First-principles data

Within PBEsol+D3(BJ), MgCdZn2S4 (P-42m) is found to have a mean atomic volume of 21 Å^3/atom.
Within r²SCAN+D3(BJ), the Mo-Au compound MoAu₅ (P2/m, monoclinic) is found to have a mean atomic volume of 17 Å^3/atom.
TlGa4AlP6 (P3m1) was studied in r²SCAN+SOC, where its mean atomic volume equals 21 Å^3/atom.
Within vdW-DF3-opt1, calcium gold carbide (CaAuC₂) (Amm2, orthorhombic) is found to have a mean atomic volume of 15 Å^3/atom.
PdSi (P4/nmm) was studied in PET-OMAD-S (machine-learned potential), where its mean atomic volume equals 14 Å^3/atom. When PdSi (Pnma) is measured, the volume is 14.65 Å³/atom (diffraction).
Mg2Cd4TeSSe4 (C2/m) was studied in LDA, where its mean atomic volume equals 22 Å^3/atom.
gallium antimonide (GaSb) (-3% biaxial strain in the (110) plane) was studied in HSE06, where its mean atomic volume equals 28 Å^3/atom.
Within r2SCAN, indium aluminum nitride (InAl₃N₄) (Pm, monoclinic) (+1% biaxial strain in the (010) plane) is found to have a mean atomic volume of 12 Å^3/atom.
Within PET-OMAD-S (machine-learned potential), the Nb-Ir-Al compound NbIrAl₂ (P4/mmm, tetragonal) is found to have a mean atomic volume of 15 Å^3/atom.
Within r²SCAN+D3(BJ), aluminum gallium tin iodide (AlGaSnI₆) (R3, rhombohedral) is found to have a mean atomic volume of 41 Å^3/atom.
Within r2SCAN, Zn6Se5O (Pm) is found to have a mean atomic volume of 21 Å^3/atom.
Li2PbGeS3Se (Cm) (-2% biaxial strain in the (010) plane) was studied in LDA, where its mean atomic volume equals 20 Å^3/atom.